r2SCAN+D3(BJ) gives AsI3 (arsenic triiodide) (R-3) (pressurized to 4 GPa) a V/N of 31.8 Å^3/atom. When AsI3 (R-3) at ambient pressure is measured, the volume is 40.19 Å³/atom (diffraction).
DFT-LDA predicts that K2GeWF12 (Cmmm) has a V/N of 14.7 Å^3/atom.
GGA-PBE predicts that cubic barium zirconate (+1.2% equibiaxial strain in (110)) has a V/N of 15.4 Å^3/atom. Experimentally, unstrained BaZrO3 (Pm-3m) has a volume of 14.73 Å³/atom (diffraction).
PBE+D3(BJ) predicts that tsumoite (bismuth monotelluride) (-1.2% equibiaxial strain in (0001)) has a V/N of 33.3 Å^3/atom. When unstrained BiTe (P-3m1) is measured, the volume is 33.89 Å³/atom (diffraction).
PET-OMat-S (machine-learned potential) gives Sn2SeTe (R-3m) a V/N of 30.2 Å^3/atom.
DFT-LDA gives Ni4SiGe3 (Pm) (-1.6% biaxial strain in the (100) plane) a V/N of 12.4 Å^3/atom.
r²SCAN predicts that TaNbRu6 (P4/mmm) (-0.75% uniaxial strain along [100]) has a V/N of 14.5 Å^3/atom.
PET-OMat-S (machine-learned potential) predicts that magnesium metasilicate ilmenite (-1% uniaxial strain parallel to [0001]) has a V/N of 9.0 Å^3/atom. Measurements on unstrained MgSiO3 (R-3) find a volume of 8.75 Å³/atom (diffraction).
GGA-PBEsol gives MAX-phase Mo2GaC (+1.5% equibiaxial strain in (0001)) a V/N of 13.2 Å^3/atom.
GGA-PBEsol predicts that NaGa4 (I4/mmm) has a V/N of 19.9 Å^3/atom. Experiment gives it a volume of 19.96 Å³/atom (diffraction).
DFT-LDA gives VMoN2 (P4/mmm) a V/N of 9.1 Å^3/atom.
GGA-PBEsol gives LiFe6SnGe3 (R3m) (-2.4% equibiaxial strain in (0001)) a V/N of 12.7 Å^3/atom.
SevenNet-0+D3(BJ) (machine-learned potential) gives In5BN4P2 (P3m1) (+1% biaxial strain in the (0001) plane) a V/N of 16.8 Å^3/atom.
GFN1-xTB (tight binding) predicts that B5AlN6 (R3) (+1% uniaxial strain parallel to [0001]) has a V/N of 6.8 Å^3/atom.
PBE+D3(BJ) predicts that Hf3Zr2S10 (C2/m) (-1% uniaxial strain parallel to [010]) has a V/N of 21.5 Å^3/atom.
GGA-PBE predicts that TlNa2AgO2 (I4mm) has a V/N of 18.6 Å^3/atom.
r2SCAN+D3(BJ) gives Ga2AlPAs2 (I-4m2) (-2.4% equibiaxial strain in (100)) a V/N of 21.1 Å^3/atom.
BLYP predicts that NiAs-type MgTe (P63/mmc) (+1% biaxial strain in the (10-10) plane) has a V/N of 28.8 Å^3/atom. Measurements on unstrained MgTe (P63mc) find a volume of 33.00 Å³/atom (diffraction).
GGA-PBE gives Y3Al2GaO9 (P-3m1) a V/N of 10.6 Å^3/atom.
PET-OMat-S (machine-learned potential) gives Nb4AsP3 (Pmm2) (-2% equibiaxial strain in (001)) a V/N of 16.3 Å^3/atom.
r²SCAN gives ZrVC2 (R-3m) a V/N of 10.9 Å^3/atom.
PET-OMat-S (machine-learned potential) predicts that Sr2CrN3 (P-1) (at 3 GPa) has a V/N of 15.3 Å^3/atom. As measured, Sr2CrN3 (P-1) at ambient pressure has a volume of 15.60 Å³/atom (173 K, diffraction).
PBE+D3 gives Hg (mercury) (P6/mmm) a V/N of 28.4 Å^3/atom. Experimentally, Hg (P21/c) has a volume of 45.13 Å³/atom (diffraction).
PET-OMAD-S+D3(BJ) (machine-learned potential) gives Ga2SeS (P-6m2) a V/N of 21.6 Å^3/atom.